Calculated properties

In7GaTe3Se5 (P3m1) by HISS => computed widest gap near the Fermi level 0.917 eV, computed gap between filled and empty levels 0.917 eV
2H-ScCuO2 by HISS => computed widest gap near the Fermi level 4.334 eV, computed gap between filled and empty levels 4.334 eV; vs measured: ScCuO2 (phase not stated): optical gap = 3.3 eV
BaLa2O4 (Fd-3m) by SOGGA11 => computed widest gap near the Fermi level 4.441 eV, computed gap between filled and empty levels 4.441 eV
Sr2HFCl2 (P-4m2), neutral strontium vacancy, 24-atom cell by HSE => computed widest gap near the Fermi level 2.788 eV, computed gap between filled and empty levels 2.788 eV, net spin moment of the cell 2 μB
MgCdZn2Se4 (Cm), arsenic-on-selenium substitution (next to 1 Cd, 1 Mg and 2 Zn), 1 in 16 by HSE (remark: doubtful: a missing or small moment may come from starting with too little spin, or none) => computed widest gap near the Fermi level 1.972 eV, computed gap between filled and empty levels 0.000 eV
cinnabar-type HgSe (P3_221), sodium-on-mercury substitution, 1 in 12 by r2SCAN+rVV10 => computed widest gap near the Fermi level 0.934 eV, computed gap between filled and empty levels 0.000 eV; vs measured: undoped HgSe (F-43m): band gap = 0.0 eV (zero-gap material)
Pb4SnS4Se (C2/m) by HSE => computed widest gap near the Fermi level 0.577 eV, computed gap between filled and empty levels 0.577 eV
delafossite CuGaO2, gold-on-gallium substitution, 25% Au by HSEsol => computed widest gap near the Fermi level 1.700 eV, computed gap between filled and empty levels 1.700 eV; vs measured: undoped CuGaO2 (R-3m): band gap = 2.55 eV (powder, optical absorption)
CsClF2 (R-3m), neutral F vacancy, 32-atom cell by r²SCAN => computed widest gap near the Fermi level 2.027 eV, computed gap between filled and empty levels 2.027 eV
Ba2AlSbO6 (Fm-3m), Cd substituting for Al, 1 in 4 by r²SCAN => computed widest gap near the Fermi level 2.337 eV, computed gap between filled and empty levels 0.000 eV
Cd2SnBr6 (C2/m) by HSE06+D3(BJ) => computed widest gap near the Fermi level 3.052 eV, computed gap between filled and empty levels 3.052 eV
Ba3OS2 (P-3m1), neutral S interstitial, 24-atom cell by evGW0@r2SCAN => computed widest gap near the Fermi level 3.410 eV, computed gap between filled and empty levels 3.410 eV
KAuCdS2 (P2/c) by MS1 => computed widest gap near the Fermi level 2.444 eV, computed gap between filled and empty levels 2.444 eV
Rb2ZnGeSe4 (I-42m) by GGA-PBEsol => computed widest gap near the Fermi level 1.599 eV, computed gap between filled and empty levels 1.599 eV
Ga2Te5 (I4/m), In substituting for Ga, 1 in 8 by r2SCANh => computed widest gap near the Fermi level 1.740 eV, computed gap between filled and empty levels 1.740 eV; vs measured: Ga2Te5 (I4/m): smallest direct gap = 1.36 eV (film, optical absorption corrected for scattering)
SrGa2S4 (Cccm), Sb substituting for S (site 1 of 2), 1 in 32 by HSE => computed widest gap near the Fermi level 1.656 eV, computed gap between filled and empty levels 1.340 eV, net spin moment of the cell 1 μB, largest spin moment on one atom 0.341 μB; vs measured: undoped SrGa2S4 (orthorhombic, Fddd): band gap = 4.4 eV